Simulation summary

Al2Mo3TiC2 [P3m1, #156] by r2SCAN (remark: without LO-TO splitting) → highest zone-center phonon frequency 675 cm⁻¹
Ge2SiC [P-4m2, #115], +3% equibiaxial strain in (001) by r2SCAN → volume 17.1 Å³ per atom
NaCl-type SnSb by PET-OMAD-S (machine-learned potential) → longitudinal speed of sound in a polycrystal 3.579 km/s, transverse speed of sound in a polycrystal 1.956 km/s, elastic Debye temperature 213.5 K [experiment: SnSb (rhombohedral, incommensurately modulated superlattice, R-3m): Debye temperature 208 K (calorimetric, specific heat)]
C15 Mg2La [Fd-3m, #227] by r2SCAN → resistivity at 300 K 53.4 μΩ cm